When SiS2-type beryllium iodide (+1.6% strain along [001], no Poisson relaxation) is calculated with PBE+D3(BJ) (remark: doubtful: a control may not isolate what it is meant to, or may not be quite as described), the calculated smallest direct gap is 4.040 eV.
We ran HSEsol on ordered Si0.25Ge0.75O2 (space group C2/m, #12) and found that its calculated smallest direct gap is 3.677 eV.
When ordered Ga0.75Al0.25As (space group Amm2, #38) (4 GPa) is calculated with HSE03, the calculated smallest direct gap is 1.492 eV. In experiments on Ga0.75Al0.25As (alloy, F-43m), the band gap is 1.81 eV (film, 300 K, direct, reflectivity).
When wurtzite BP (space group P63mc) (+3% uniaxial strain along [11-20], other dimensions held) is calculated with HSE06, the calculated smallest direct gap is 3.266 eV. When BP (F-43m) is measured, the smallest direct gap is 4.25 eV (film, photo- and electroreflectance).
We ran revPBE on AlSbO4 (aluminum antimonate) (space group C222_1, #20) (1.5 GPa) and found that its calculated smallest direct gap is 2.718 eV.
When a 2D sheet of ordered In0.5Ga0.5Te is calculated with PBEsol, the calculated smallest direct gap is 1.342 eV.
When Sc2MgHfO6 (space group R-3) (at 3 GPa) is calculated with HSE06, the calculated smallest direct gap is 6.395 eV.
When AgInTe2 (silver indium telluride) (space group I-42d, #122) is calculated with HSE06@PBE, the calculated smallest direct gap is 0.855 eV. In experiments on it, the smallest direct gap is 1.12 eV (300 K, absorption).
When the calcium zinc bromide CaZnBr4 (space group P2/m, #10) is calculated with LDA, the calculated smallest direct gap is 2.632 eV.
When the hafnium tin oxide Hf3SnO8 (space group P4/mmm, #123) is calculated with HSEsol, the calculated smallest direct gap is 2.996 eV.
We ran PBE on CaF2 (calcium fluoride) (space group Pmc2_1, #26) (sheared by +1.12% between the [100] and [010] axes) and found that its calculated smallest direct gap is 6.630 eV. When unstrained CaF2 (Fm-3m) is measured, the smallest direct gap is 12.1 eV (far-UV reflectance).
We ran HSE06@PBE on the magnesium tin oxide MgSnO2 (space group P4/nmm, #129) and found that its calculated smallest direct gap is 2.389 eV.
When ordered Hf0.25Ti0.75O2 (space group P2/m, #10) (biaxial ε∥ = -1.5%, (100) plane) is calculated with GFN1-xTB (tight binding), the calculated smallest direct gap is 1.473 eV.
We ran PBE on cubic PbHfO3 (space group Pm-3m) and found that its calculated smallest direct gap is 2.431 eV. Experimentally, PbHfO3 (perovskite, Pbam) has a band gap of 3.4 eV (optical measurement).
When ordered Cs0.5K0.5GeBr3 (space group Pm, #6) is calculated with HSE06@PBE, the calculated smallest direct gap is 4.034 eV.
When wurtzite silicon carbide (ε_[0001] = -0.5%, uniaxial) is calculated with GW (G0W0@PBE), the calculated smallest direct gap is 4.871 eV. Measurements on unstrained SiC (3C, F-43m) find a smallest direct gap of 6.0 eV (298 K).